Calculated properties

r2SCAN gives ZnAlAsS (R3m) a cell length a of 3.932 Å, a c-axis length of 19.07 Å, a density of 3.890 g/cm³, an avg. NN distance rNN of 2.360 Å, a minimum distance from Al to its nearest neighbors of 2.308 Å and a longest Al bond length in the first coordination shell of 2.412 Å. PBEsol predicts that AgS2 (Cc) has a cell length a of 6.331 Å, a b lattice parameter of 11.00 Å, a c-axis length of 7.650 Å, a density of 4.624 g/cm³, an avg. NN distance rNN of 2.198 Å and a β (conventional cell) of 112.0 °. r2SCAN+D3(BJ) gives H4SnP2F2 (C2/m) (-1% biaxial strain in the (001) plane) a cell length a of 12.16 Å, a b lattice parameter of 3.959 Å, a c-axis length of 5.482 Å, a density of 2.904 g/cm³, an avg. NN distance rNN of 1.609 Å and a minimum distance from H to its nearest neighbors of 1.405 Å. r2SCAN predicts that Sc2RuIn (P4/mmm) (under 3 GPa) has a cell length a of 3.277 Å, a c-axis length of 7.003 Å, a density of 6.751 g/cm³, an avg. NN distance rNN of 2.834 Å, a minimum distance from Ru to its nearest neighbors of 2.757 Å and a longest Ru bond length in the first coordination shell of 2.757 Å. Measurements on Sc2RuIn (P4/mmm) at ambient pressure find a = 3.303, c = 7.052 Å (293 K, diffraction). r2SCAN gives YSc2InN4 (Pmmm) (+1.5% biaxial strain in the (010) plane) a cell length a of 3.345 Å, a b lattice parameter of 4.652 Å, a c-axis length of 6.616 Å, a density of 5.638 g/cm³, an avg. NN distance rNN of 2.326 Å and a minimum distance from Y to its nearest neighbors of 2.326 Å. HSE06 gives Al4GeHfO10 (Amm2) (at 2.5 GPa) a cell length a of 9.814 Å, a b lattice parameter of 3.577 Å, a c-axis length of 9.388 Å, a density of 5.231 g/cm³, an avg. NN distance rNN of 1.842 Å and a minimum distance from Al to its nearest neighbors of 1.787 Å. r2SCAN predicts that ordered Sn0.1Ge0.3Si0.6 (I-4m2) has a cell length a of 3.969 Å, a c-axis length of 28.12 Å, a density of 3.786 g/cm³ and an avg. NN distance rNN of 2.411 Å. r2SCAN predicts that Mg4AsPN6 (Cm) has a cell length a of 5.698 Å, a b lattice parameter of 9.825 Å, a c-axis length of 4.877 Å, a density of 3.493 g/cm³, an avg. NN distance rNN of 1.817 Å and a β (conventional cell) of 90.18 °. r2SCAN predicts that NaLi2P (R3m) has a cell length a of 4.259 Å, a c-axis length of 14.72 Å, a density of 1.462 g/cm³ and an avg. NN distance rNN of 2.540 Å. r2SCAN+D3(BJ) gives PtTe (R-3m) (-0.8% equibiaxial strain in (0001)) a cell length a of 3.924 Å, a c-axis length of 20.42 Å, a density of 11.80 g/cm³, an avg. NN distance rNN of 2.591 Å, a minimum distance from Pt to its nearest neighbors of 2.591 Å and a longest Pt bond length in the first coordination shell of 2.719 Å. Measurements on unstrained PtTe (R-3m) find a = 3.963, c = 19.98 Å (diffraction). r2SCAN+D3(BJ) gives Bi3AsSe6 (R3m) (-1% equibiaxial strain in (0001)) a cell length a of 4.007 Å, a c-axis length of 58.48 Å, a density of 7.202 g/cm³, an avg. NN distance rNN of 2.821 Å, a minimum distance from As to its nearest neighbors of 2.673 Å and a longest As bond length in the first coordination shell of 2.854 Å. r2SCAN predicts that TaW2Mo2 (I4/mmm) has a cell length a of 3.180 Å, a c-axis length of 15.99 Å, a density of 15.21 g/cm³ and an avg. NN distance rNN of 2.739 Å. r2SCAN predicts that Sr6SiGeO2 (Imm2) has a cell length a of 7.112 Å, a b lattice parameter of 10.09 Å, a c-axis length of 7.152 Å, a density of 4.262 g/cm³, an avg. NN distance rNN of 2.671 Å and a minimum distance from Ge to its nearest neighbors of 3.170 Å. HSE06 gives AcScTeO6 (P312) a cell length a of 5.361 Å, a c-axis length of 5.304 Å, a density of 6.233 g/cm³, an avg. NN distance rNN of 2.011 Å, a minimum distance from Ac to its nearest neighbors of 2.543 Å and a longest Ac bond length in the first coordination shell of 2.543 Å. r2SCAN predicts that ordered ScP0.25As0.75 (Cmmm) (under uniaxial strain of -1.5% in the [010] direction) has a cell length a of 7.709 Å, a b lattice parameter of 10.71 Å, a c-axis length of 3.849 Å, a density of 4.551 g/cm³, an avg. NN distance rNN of 2.671 Å and a minimum distance from As to its nearest neighbors of 2.678 Å. r2SCAN+rVV10 predicts that Hf2ZrSe4Te2 (P3m1) (at 3 GPa) has a cell length a of 3.763 Å, a c-axis length of 18.45 Å, a density of 7.480 g/cm³, an avg. NN distance rNN of 2.700 Å, a minimum distance from Te to its nearest neighbors of 2.856 Å and a longest Te bond length in the first coordination shell of 2.878 Å.